Experiment gives unstrained Ga0.25Al0.75As (alloy, F-43m) a smallest direct gap of 2.42 eV (300 K, Schottky barrier photoresponse). According to GW (G₀W₀@PBE), Al3 As4 Ga1 (Amm2) (+2.4% biaxial strain parallel to (100), zero out-of-plane strain) has a computed min. direct gap of 1.612 eV.
When unstrained MgO (rock salt, Fm-3m) is measured, the band gap is 7.83 eV. According to GW (G₀W₀@PBE), wurtzite magnesium oxide (P6₃mc) (uniaxial [11-20] strain of -0.8%) has a computed min. direct gap of 5.680 eV.
At the HSE06@PBE level, potassium tetrafluorochlorate (I4/mcm) shows a computed min. direct gap of 5.518 eV.
According to WC, Al1 In2 P1 Sb2 (I-4m2) has a computed min. direct gap of 0.221 eV.
According to GGA-PBE, TiGe2O6 (C222) (on the lattice of TiSi2O6) (remark: doubtful) has a computed min. direct gap of 4.433 eV.
At the HSE level, In2PAs (C2) shows a computed min. direct gap of 0.667 eV.
Experimentally, BaSrTi2O6 (alloy, Pm-3m) has a smallest direct gap of 3.96 eV (film, optical transmittance). According to GW (G₀W₀@PBE), BST50 (P4/mmm) has a computed min. direct gap of 3.452 eV.
Experimentally, GaAs (F-43m) has a band gap of 1.43 eV (sphalerite, at Γ). At the TPSS level, zinc-blende GaAs (F-43m) shows a computed min. direct gap of 0.431 eV.
According to GGA-PBEsol, Al2 As1 Ga1 Sb2 (Imm2) has a computed min. direct gap of 0.509 eV.
According to revTPSS, Sc3InYN5 (R3m) has a computed min. direct gap of 1.359 eV.
According to WC, Cl6 Cs1 K1 Te1 (F-43m) (biaxial ε∥ = +4.5%, (111) plane) has a computed min. direct gap of 2.761 eV.
At the GGA-PBEsol level, kesterite-type CZTS (remark: doubtful: the gap is so narrow that the bands may be crossed or inverted) shows a computed min. direct gap of 0.141 eV.
According to r²SCAN, Ag1 I2 In1 (I4/mcm) (+2% biaxial strain parallel to (110), zero out-of-plane strain) has a computed min. direct gap of 1.243 eV.
At the revTPSS level, HgZnS2 (R3m) shows a computed min. direct gap of 0.503 eV.
When LaAlO3 (R-3c) is measured, the band gap is 5.6 eV (single crystal, optical measurement). At the HSE06@PBE level, cubic LAO (Pm-3m) shows a computed min. direct gap of 5.345 eV.
At the HSE06@PBE level, Al2 S1 Se1 (Pmn2₁) shows a computed min. direct gap of 2.478 eV.
According to HSE06@PBE, GaBN2 (P3m1) has a computed min. direct gap of 2.171 eV.
At the PBE+U level, Be3ZnO4 (Amm2) shows a computed min. direct gap of 3.562 eV.
Experimentally, CdF2 (Fm-3m) has a smallest direct gap of 8.7 eV. According to GW (G₀W₀@LDA), cubic cadmium fluoride has a computed min. direct gap of 6.354 eV.
Experiment gives Zn0.6Mg0.4O (alloy, wurtzite, P63mc) an optical gap of 4.35 eV (film, 298 K, approximate, excitonic absorption edge, barrier layers, optical transmittance). According to mBJ, Mg2 O5 Zn3 (R3m) (8 GPa) has a computed min. direct gap of 3.164 eV.
Experimentally, BiNbO4 (P-1) has an optical gap of 3.36 eV (at an unstated temperature, by diffuse reflectance, on a polycrystal). At the HSE level, bismuth niobate (Cmmm) shows a computed min. direct gap of 2.246 eV.
At the HSE06@PBE level, SnC (P63mc) (at 8 GPa) shows a computed min. direct gap of 2.051 eV.
At the HSE06@PBE level, zirconium germanate (Pmn2₁) (biaxial ε∥ = +1.5%, (100) plane) shows a computed min. direct gap of 3.634 eV.
At the HSE06@PBE level, calcite-type gallium borate (biaxial ε∥ = -2.4%, (0001) plane) shows a computed min. direct gap of 6.419 eV.